DFT results

* rhombohedral MgS2Sn (space group R-3m), at 2 GPa: DFT-PBEsol (remark: without LO-TO splitting) ω_max(Γ) 339 1/cm
* hexagonal AlCd (space group P-6m2), m/n superlattice, m = 3, n = 3: MS0 average DOS within approximately ±0.4 eV of the Fermi level 0.356 states/eV per atom
* trigonal LaO6PbSb (space group P312): DFT-r2SCAN (remark: without LO-TO splitting) ω_max(Γ) 658 1/cm
* hexagonal AgCsTe (space group P-6m2): DFT-PBEsol (remark: without LO-TO splitting) ω_max(Γ) 144 1/cm
* orthorhombic CuIr4Ta3 (space group Pmmm): HISS Debye temperature from elastic constants 312.1 K
* rhombohedral vanadium disulfide (VS2) (space group R3m), uniaxially strained by -1.2% along [1-100]: SCAN+rVV10 computed electronic band gap 0.00 eV
* cubic AlCoPtTi (space group F-43m): DFT-HSE06 (remark: not the ground state) single-crystal elastic constant C44 139.6 GPa, maximum site-projected spin moment 1.869 μB, ν_VRH 0.276, aggregate compressional wave velocity VP 5.694 km s⁻¹, transverse acoustic velocity vT in polycrystalline form 3.169 km s⁻¹, Debye temperature from elastic constants 435.9 K
* Au8OF6 (space group R-3): DFT-HSE06 ΔEf -0.25 eV atom⁻¹
* cubic mercury telluride (HgTe) (space group F-43m), biaxial ε∥ = +0.5%, (110) plane: Stillinger-Weber (force field) volume per atom 33.9 A^3/atom; vs experiment: unstrained HgTe (F-43m): volume 33.70 Å³/atom (diffraction)
* NbTe2 (space group R3m): r2SCAN+rVV10 (remark: without LO-TO splitting) ω_max(Γ) 237 1/cm; vs experiment: NbTe2 (monoclinic distorted 1T, C2/m): highest zone-centre phonon 254.1 cm⁻¹ (Raman spectroscopy)
* LaAg2Al2 (space group I4/mmm), +3% uniaxial strain along [110]: DFT-PBEsol average DOS within approximately ±0.2 eV of the Fermi level 0.598 states/eV per atom, strain energy 3.467 meV/atom, σ_uniaxial (tensile > 0) 1.805 GPa
* SrPdO3 (space group P63mc): DFT-PBEsol bulk elastic modulus 70 GPa